- B3Co2NiTaW2 (Pnma, No. 62): r²SCAN volume per atom 10.3 Å3/atom
- Dy3N4Y (P63/mmc, No. 194): r²SCAN volume per atom 17.1 Å3/atom
- CCd2O4 (Pnma, No. 62): HSE volume per atom 13.2 Å3/atom
- Rh3Sn (Pm-3m): r²SCAN volume per atom 15.1 Å3/atom
- InSn2Te2Br (P21/m): r2SCAN+rVV10 volume per atom 31.5 Å3/atom
- Ce2Ge4O16PbTh (C2, No. 5): r²SCAN volume per atom 12.1 Å3/atom
- In3Se4 (P-3m1, No. 164): r2SCAN+rVV10 volume per atom 25.5 Å3/atom
- BiF2InO2 (Pbcm, No. 57): r2SCAN+rVV10 volume per atom 13.5 Å3/atom
- LiSe2Si (P-1, No. 2): r2SCANh volume per atom 22.8 Å3/atom
- Nb9Ni11Sn11 (C2, No. 5): r²SCAN volume per atom 18.5 Å3/atom
- AlSi2Tb (P-3m1, No. 164): r²SCAN volume per atom 19.7 Å3/atom
- HgMoTe2 (P63/mmc, No. 194): r2SCAN+rVV10 volume per atom 26.8 Å3/atom
- La3Mg3Ni2Ga (P-62m): GGA-PBEsol volume per atom 22.2 Å3/atom
- AsGe (C2/m, No. 12): r²SCAN volume per atom 27.2 Å3/atom
- CaN2Si (I-42d, No. 122): r²SCAN volume per atom 12.0 Å3/atom [measured: CaN2Si (Pbca): volume 12.11 Å³/atom (150 K, diffraction)]
- Cu3Pt (Pm-3m, No. 221): r²SCAN volume per atom 12.5 Å3/atom